{"compound": "wurtzite HgS", "experiment": "HgS (F-43m): volume = 25.05 Å³/atom (diffraction)", "method": "GGA-PBE", "atomic volume [Å³/atom]": 27}
{"compound": "Ti3Ga", "space_group": "I4/mmm", "experiment": "Ti3Ga (P63/mmc): volume = 16.54 Å³/atom (diffraction)", "method": "PET-OMat-S (machine-learned potential)", "atomic volume [Å³/atom]": 16}
{"compound": "α-quartz SiO2", "space_group": "P3_221, No. 154", "method": "LDA", "remark": "doubtful: it includes the strain energy of another functional's geometry", "relative total energy (P41212 phase taken as zero) [meV atom⁻¹]": -25.87}
{"compound": "CaSnO2", "system": "atomically thin sheet, strained +1.6% along both in-plane axes", "method": "HSE06@PBE", "calculated band gap [eV]": 2.6}